Simulation summary

[DFT (PBEsol)] Mg₂ZnCdSe₄ [Cm], +1% biaxial strain in the (010) plane (remark: without LO-TO splitting): ω_max(Γ) = 289 cm^-1
[DFT (r2SCAN)] SrGaAlTe₄ [P4/nbm] (remark: without LO-TO splitting): ω_max(Γ) = 340 cm^-1
[DFT (r2SCAN)] In₄N₂PSb [P3m1], -3% biaxial strain in the (0001) plane (remark: without LO-TO splitting): ω_max(Γ) = 509 cm^-1
[PET-OMat-S (machine-learned potential)] Cs₂SnCd₂Te₄ [C2/m] (remark: without LO-TO splitting): ω_max(Γ) = 153 cm^-1
[DFT (PBEsol)] RaPdBr₆ [R-3m] (remark: without LO-TO splitting): ω_max(Γ) = 236 cm^-1
[DFT (PBEsol)] Hg₇S₃SeTe₃ [R3m], on the lattice of Cd7S3SeTe3 (remark: without LO-TO splitting): ω_max(Γ) = 269 cm^-1
[PET-OMat-S (machine-learned potential)] AgPbInS₃ [Cm] (remark: without LO-TO splitting): ω_max(Γ) = 289 cm^-1
[DFT (r2SCAN)] NiAs-type BaO [P6₃/mmc], +1% biaxial strain in the (10-10) plane (remark: without LO-TO splitting): ω_max(Γ) = 426 cm^-1; vs measured: unstrained BaO (Fm-3m): highest zone-centre phonon = 146 cm⁻¹ (infrared TO mode)
[EAM (force field)] PtPd₃ [Cmmm] (remark: without LO-TO splitting): ω_max(Γ) = 227 cm^-1
[PET-OMat-S (machine-learned potential)] LiCdPSe₄ [I-4] (remark: without LO-TO splitting): ω_max(Γ) = 410 cm^-1
[DFT (r2SCAN)] CoPd₃ [P4/mmm], -2% biaxial strain in the (001) plane (remark: without LO-TO splitting): ω_max(Γ) = 244 cm^-1
[DFT (PBEsol)] BaSrAg₂Te₂F₂ [P4mm] (remark: without LO-TO splitting): ω_max(Γ) = 244 cm^-1